{"compound": "LaFeSi(101)", "space_group": "P4/nmm, No. 129", "system": "10.5 Å thin film", "method": "DFT (PBEsol)", "remark": "doubtful", "WF [eV]": 3.93, "measured": "LaFeSi (P4/nmm): work function = 3.2 eV (powder)"}
{"compound": "tetragonal rutile stannic oxide", "method": "HSE06@PBE", "calculated max. energy gap near EF [eV]": 2.390, "calculated energy gap between occupied and unoccupied states [eV]": 2.390, "measured": "band gap = 3.6 eV (tetragonal)"}
{"compound": "GeSiCSn", "space_group": "R3m, No. 160", "system": "substitutional Sb impurity at the Sn site (Sb_Sn), substituted fraction x = 1/7", "method": "DFT (PBEsol)", "DOS near EF (about ±0.4 eV) [states/eV per atom]": 0.147}
{"compound": "tantala(010)", "space_group": "Cmmm, No. 65", "system": "19.7 Å thin film", "method": "HSE06@PBE", "ionisation energy [eV]": 6.82}
{"compound": "Ge3C", "system": "(11-20) film, about 7 Å thick, with Sn for the outermost Ge", "method": "DFT (PBE)", "average distance from each atom to its closest neighbor [angstrom]": 2.124, "geometric thickness (center to center of the outermost atoms) [angstrom]": 7.491, "nearest-neighbour separation between a substitutional atom and the host film [angstrom]": 2.685}
{"compound": "Sn2PbSi", "space_group": "R3m, No. 160", "method": "DFT (PBEsol)", "volume per atom [Å3/atom]": 32.3}
{"compound": "L12 Cu3Au(111)", "system": "8.6 Å thin film", "method": "r2SCAN meta-GGA", "surface energy per unit area [J/m^2]": 1.26}
{"compound": "Al2TeSe", "system": "sheet", "method": "HSE06@PBE", "remark": "doubtful", "electron affinity (EA) [eV]": 3.26}